Q: What does r2SCAN0 give for KCN in Pmmn?
A: The calculated band gap is 8.02 eV.

Q: What does rev-vdW-DF2 give for beta-Ge3N4 in P63/m?
A: The calculated band gap is 1.94 eV.

Task: estimate the HSE06 result for Be$_3$Al$_2$Si$_6$O$_{18}$ beryl.
Answer: calculated band gap 7.24 eV
Measurements on Be3Al2Si6O18 (P6/mcc) find a band gap of 8.9 eV (single crystal, 300 K, estimate from VUV reflection and luminescence excitation spectra).

Q: What does G0W0 from HSE06 give for SrCd$_2$Sb$_2$ in P$\bar{3}$m1 (geometry optimized at the r²SCAN+rVV10 level)?
A: The calculated band gap is 0.76 eV.

Task: estimate the rVV10 result for galena (PbS) in Fm-3m.
Answer: calculated band gap 0.45 eV
Experimentally, it has a band gap of 0.42 eV (300 K).

Task: estimate the revPBE result for cubic perovskite KMnF$_3$.
Answer: calculated band gap 2.84 eV

Task: estimate the HSE06 result for OsO$_4$ in C2/c.
Answer: calculated band gap 5.16 eV

Q: What does B3LYP give for Cs2NaBiCl6 in Fm-3m (on the r2SCAN+rVV10 structure)?
A: The calculated band gap is 5.08 eV.
In the lab, Cs2NaBiCl6 (Fm-3m) shows an optical gap of 3.1 eV (powder, diffuse reflectance).